formula  space group  case  theory  remark  result  measured
ScInGa$_{2}$N$_{4}$  #8  -  hybrid DFT (HSE06)  -  calculated lowest direct band-gap energy E$_{dir}$ 2.831 eV  -
Rb$_{2}$PtO$_{2}$  #71  -  SevenNet-l3i5 (machine-learned potential)  -  K$_{0}$ 45 GPa  -
AlB$_{4}$N$_{5}$  #119  -  DFT (r2SCAN)  -  calculated lowest direct band-gap energy E$_{dir}$ 4.283 eV  -
InAl3N2As2  P3m1  at 10 GPa  PET-MAD-S 1.6 (machine-learned potential)  without LO-TO splitting  top zone-centre optical mode 763 1/cm  -
HfTi2Ru3  P4/mmm  -  DFT (LDA)  -  electronic DOS in a window of about ±0.2 eV centered on the Fermi energy 0.257 states/eV per atom  -
In$_{2}$TeSe  #99  -  DFT (LDA)  -  V/N 26.4 Å³/atom  -
Ba2FeAgO6  Fm-3m  -  hybrid DFT (HSE06)  not the ground state  calculated bandgap 0.00 eV  -
ZrSnPtS$_{6}$  #156  +1.5% shear strain between [1-100] and [0001]  DD-r2SCANH  -  calculated lowest direct band-gap energy E$_{dir}$ 2.051 eV  -
MoFe$_{2}$InN  #123  -  DFT (LDA)  doubtful: it includes the strain energy of another functional's geometry  heat of formation -0.29 eV/atom  -
CoBiSe  #31  on the lattice of CoBiTe  HSEsol  -  electronic DOS in a window of about ±0.2 eV centered on the Fermi energy 0.121 states/eV per atom  -
Rb2AuBr  Fm-3m  on the lattice of Cs2AuBr  PET-MAD-S 1.6 (machine-learned potential)  -  lowest Γ-point phonon frequency excluding acoustic modes (imaginary reported as negative) 45.83 1/cm  -
WPt3  P63/mmc  -  PET-OMat-S (machine-learned potential)  -  heat of formation -0.21 eV/atom  -
NaAuSe2  C2/m  -  DFT-PBEsol  without LO-TO splitting  top zone-centre optical mode 219 1/cm  NaAuSe2 (P21/c): highest zone-centre phonon 236 cm⁻¹ (powder, far-IR absorption)
W2RhCuAl8  P312  -  MACE-MPA-0 (machine-learned potential)  -  K$_{0}$ 142 GPa  -
Cs$_{2}$LiAuF$_{6}$  #139  +6.75% shear strain between [110] and [001]  hybrid DFT (HSE06)  -  calculated lowest direct band-gap energy E$_{dir}$ 3.891 eV  -
Ru$_{2}$Rh$_{4}$In$_{5}$Ga  #107  +3% uniaxial strain along [110], other dimensions held  PET-MAD-S 1.6 (machine-learned potential)  -  ΔE vs. the undeformed cell 9.302 meV atom⁻¹; applied uniaxial stress (σ > 0 for tension) 5.974 GPa  -
YCo$_{2}$Si$_{2}$  #139  -  DFT-PBEsol  -  resistivity ρ at 300 K 13.8 micro-ohm cm  -
Ca2CuO3  Immm  -  r2SCAN+rVV10  -  V/N 12.3 Å³/atom  volume 12.56 Å³/atom (diffraction)
Sn$_{2}$PbSi  #187  -  DFT (r2SCAN)  -  V/N 32.5 Å³/atom  -
Mg$_{3}$Mn$_{3}$Se$_{4}$Te$_{2}$  #156  +3% biaxial strain in the (0001) plane, other dimensions held  v2-sregTM  not the ground state  calculated bandgap 0.65 eV  -
YScAl$_{2}$N$_{4}$  #10  -  DFT-PBEsol  doubtful  mean clamped-ion dielectric constant 8.216; directionally averaged long-wavelength refractive index 2.866  -
Y$_{6}$MoO$_{12}$  #148  +3% uniaxial strain along [11-20]  DFT-PBEsol  without LO-TO splitting  top zone-centre optical mode 749 1/cm  -
wurtzite BP  -  -3.6% uniaxial strain along [0001]  DFT (LDA)  -  V/N 11.0 Å³/atom  unstrained BP (F-43m): volume 11.77 Å³/atom (diffraction)
InAl3N4  Amm2  -0.8% uniaxial strain along [100]  DFT (r2SCAN)  -  ΔE vs. the undeformed cell 0.708 meV atom⁻¹; applied uniaxial stress (σ > 0 for tension) -2.269 GPa  -
Na$_{2}$SrGeBr$_{6}$  #146  -  PET-OMAD-S (machine-learned potential)  -  V/N 31.1 Å³/atom  -
TiWCoPt  Pmmm  -  DFT (r2SCAN)  -  lattice constant a 3.672 Å; lattice parameter b 3.860 Å; cell parameter along the c axis 3.948 Å; density ρ 14.41 g/cm³; average nearest-neighbor distance 2.664 Å; average distance from Pt to its 12 nearest neighbors 2.707 Å  -
Ga$_{3}$AlNP$_{3}$  #25  -  DFT (r2SCAN)  -  lowest Γ-point phonon frequency excluding acoustic modes (imaginary reported as negative) 89.39 1/cm  -
half-Heusler TiPtGe  -  -  DFT (r2SCAN)  -  polycrystalline longitudinal sound velocity 5.093 km s⁻¹; polycrystalline shear wave velocity 2.603 km s⁻¹; θ$_{D}$ from elastic constants 334.1 K  -
AuZn$_{2}$AlTe$_{4}$  #121  -  DFT-PBEsol  -  V/N 28.7 Å³/atom  -
MgZnO2  P-6m2  +2.4% uniaxial strain along [1-100]  hybrid DFT (HSE06)  -  calculated lowest direct band-gap energy E$_{dir}$ 3.716 eV  MgZnO2 (alloy, P63mc): band gap 4.5 eV (film)
CsKNaAu3Bi2  R3m  -  TASK  doubtful  hole effective mass (harmonic mean over directions) 0.381 m_e  -
NaZn$_{2}$AlSe$_{3}$S  #8  -  r2SCAN+D4  -  mean clamped-ion dielectric constant 5.175; directionally averaged long-wavelength refractive index 2.275  -